DFT results

[GGA-PBEsol] NaLi2P (Fm-3m): single-crystal elastic constant C44 = 34.07 GPa, Voigt-Reuss-Hill Poisson ratio ν_VRH = 0.203, polycrystalline longitudinal sound velocity = 6.539 km s⁻¹, shear sound speed (polycrystalline) = 3.993 km s⁻¹, Debye temperature from elastic constants = 533.1 K
[GGA-PBEsol] MgAgSb (F-43m): single-crystal elastic constant C44 = 35.05 GPa, Voigt-Reuss-Hill Poisson ratio ν_VRH = 0.349, polycrystalline longitudinal sound velocity = 3.958 km s⁻¹, shear sound speed (polycrystalline) = 1.904 km s⁻¹, Debye temperature from elastic constants = 225.5 K [observed: MgAgSb (I-4c2): longitudinal speed of sound = 3.36 km/s, transverse speed of sound = 1.715 km/s]